First-principles data

Q: What does r2SCAN+rVV10 give for silicon on the arsenic site (Si_As) in As1 Mn1 Pd5 (P4/mmm) (substituted fraction x = 1/4)?
A: The energy of substitution is -0.64 eV.

Q: What does DFT-r2SCAN give for phosphorus on the nitrogen site (P_N) in N1 Rh1 Ti2 (R-3m) (substituted fraction x = 1/7)?
A: The density of states within about 0.4 eV of the Fermi energy is 0.662 states/eV per atom.

Q: What does HISS give for Ni2 Sb1 Te3 (P-3m1)?
A: The density of states within about 0.4 eV of the Fermi energy is 0.374 states/eV per atom.

Q: What does AM05 give for a neutral Al vacancy (next to 1 P and 3 Sb) in InAl3P3Sb (R3m) (32-atom cell) (remark: doubtful)?
A: The net magnetic moment of the simulation cell (spin only) is 1.074 μB.

Q: What does DFT-PBEsol give for Ga1 In1 S3 (P61)?
A: The calculated largest eigenvalue gap in the neighborhood of the Fermi level is 2.069 eV and the calculated HOMO-LUMO gap is 2.069 eV.
Measurements on it find a band gap of 2.73 eV (imaging spectroscopic ellipsometry).

Q: What does LAK give for Mg2GeSe4 (I-42m)?
A: The CBM effective mass is 0.74 mₑ.

Q: What does DFT-PBEsol give for the (001) face of Hg1 Si1 Te4 Tl2 (I-42m) (14.0 Å thick film)?
A: The work function is 5.13 eV.

Q: What does r2SCAN+SOC give for the (10-10) surface of RuRh (P-3m1) (9.3 Å film)?
A: The work function is 4.89 eV.

Q: What does HSE06+D3(BJ) give for an isolated sheet of Hf2 S3 Se3 V1 (Cm) (thickness of 2 layers) (remark: doubtful)?
A: The electron affinity χ is 5.66 eV.

Q: What does DFT-HSE06 give for the (11-20) surface of YFeGe2 (R-3m) (6.0 Å film) (remark: not the ground state)?
A: The calculated bandgap energy is 0.00 eV.

Task: estimate the WC result for the (010) surface of CsHg2InSe4 (I222) (12.6 Å film).
Answer: electron affinity χ 3.78 eV

Q: What does rMS-RPBEl give for Al1 Ga1 Ni4 Sc1 Ti1 (Imm2) (remark: doubtful: it includes the strain energy of another functional's geometry)?
A: The enthalpy of formation is -0.57 eV per atom.

Q: What does r2SCAN+rVV10 give for the (110) surface of MgScHfFe (P4mm) (6.5 Å film)?
A: The specific surface energy is 1.64 J m-2.

Task: estimate the BLYP result for TiPd2Au4 (C2/m) (remark: doubtful: it includes the strain energy of another functional's geometry).
Answer: enthalpy of formation -0.22 eV per atom

Task: estimate the AM05 result for Mg4 Pd2 Sn5 (P2/m).
Answer: density of states within about 0.4 eV of the Fermi energy 0.393 states/eV per atom

Task: estimate the PET-OMat-S (machine-learned potential) result for the (100) face of Au2 Cu5 Pd4 (C2/m) (6.4 Å thick film).
Answer: specific surface energy 1.50 J m-2

Task: estimate the r2SCAN+D3(BJ)-ATM result for sulfur on the selenium site (S_Se) in Sc1 Se2 Y1 (R-3m) (substituted fraction x = 1/14).
Answer: energy of substitution -0.83 eV

Task: estimate the SOGGA result for a neutral platinum antisite on the tantalum site (Pt_Ta) (next to 6 Pt, 2 Rh and 4 Ta) in Pt5 Rh1 Ta6 (Immm) (periodic cell with 36 atoms).
Answer: density of states within about 0.4 eV of the Fermi energy 0.611 states/eV per atom

Q: What does DFT (LDA) give for a neutral nickel monovacancy (V_Ni) (site 1 of 5) in Ni7 Sn8 (P2/m) (30-atom supercell, Ni-rich conditions) (remark: doubtful: it includes the strain energy of another functional's geometry)?
A: The energy of formation is 0.51 eV.

Q: What does DFT-PBEsol give for the (11-20) surface of RaRhF6 (R-3m) (7.6 Å film)?
A: The density of states within about 0.2 eV of the Fermi energy is 0.916 states/eV per atom, the spin polarization ratio near the Fermi energy is -97.39 % and the highest spin moment of any atom is 0.576 μB.

Q: What does DFT (LDA) give for the (010) face of Si4 Sr5 (C2/m) (4.8 Å thick film)?
A: The density of states within about 0.2 eV of the Fermi energy is 0.562 states/eV per atom.

Task: estimate the DFT-PBEsol result for O5 S2 Sm2 Ti2 (I4/mmm).
Answer: net magnetic moment μ 0.91 μB per atom

Q: What does DFT-PBEsol give for chromium on the tungsten site (Cr_W) in hexagonal WC (P-6m2) (substituted fraction x = 1/18)?
A: The energy of substitution is 0.71 eV.

Q: What does MACE-MPA-0 (machine-learned potential) give for Al9Ni4Pt2 (R3)?
A: The average volume per atom is 14.7 A^3/atom.

Task: estimate the r2SCAN+SOC result for the (001) face of Au2 Ta3 (I4/mmm) (7.6 Å thick film).
Answer: work function 4.92 eV

Q: What does DFT-PBEsol give for the (010) face of Mg2 Se3 Te1 Zn2 (Cm) (4.2 Å thick film)?
A: The calculated lowest direct band-gap energy E_dir is 2.674 eV.

Q: What does DFT-PBEsol give for perovskite LaNiO3 (R-3c)?
A: The density of states within about 0.2 eV of the Fermi energy is 0.390 states/eV per atom.

Q: What does DFT-r2SCAN give for the (100) face of Ag1 K2 Se4 V1 (Fddd) (4.4 Å thick film)?
A: The electron affinity χ is 3.95 eV.

Task: estimate the DFT-r2SCAN result for platinum on the nickel site (Pt_Ni) in As1 Ge1 Ni1 Zr1 (P4/nmm) (substituted fraction x = 1/8) (remark: doubtful: two programs disagree under PBEsol).
Answer: net magnetic moment of the simulation cell (spin only) 3.185 μB

Task: estimate the DFT-PBEsol result for Au7 Ga4 Y3 (P-1).
Answer: density of states within about 0.4 eV of the Fermi energy 0.482 states/eV per atom

Q: What does DFT-r2SCAN give for Ag1 Pt2 (P21/m)?
A: The shortest interatomic distance is 2.744 Å.

Task: estimate the PET-OMat-S (machine-learned potential) result for bismuth on the silicon site (Bi_Si) (next to 4 C) in C1 Si2 (I-4m2) (substituted fraction x = 1/20).
Answer: energy of substitution 3.91 eV